Calculated properties

| crystal | space group | system | functional | remark | maximum zone-center phonon frequency (no LO-TO splitting) [cm^-1] | measured |
|---|---|---|---|---|---|---|
| wurtzite ZnO | - | +1% uniaxial strain along [11-20] | DFT (PBEsol) | without LO-TO splitting | 530 | unstrained ZnO (P63mc): highest zone-centre phonon 551.7 cm⁻¹ (single crystal, 10 K, inelastic neutron scattering) |
| purple plague (AuAl2) | Fm-3m, cubic | +1.6% uniaxial strain along [001], other dimensions held | PET-OMat-S (machine-learned potential) | without LO-TO splitting | 225 | - |
| Sr2ZrHfO6 | I4/m | - | MACE-MPA-0 (machine-learned potential) | without LO-TO splitting | 775 | - |
| Li3Sb | Fm-3m | -1.2% biaxial strain in the (111) plane | DFT (PBE) | without LO-TO splitting | 348 | - |